Q: What does WC give for Mo$_3$Ge (space group P6$_3$/mmc)?
A: The computed band gap is 0.0 eV.
Experimentally, Mo3Ge (Pm-3n) has a band gap of 0 eV (a metal, no gap).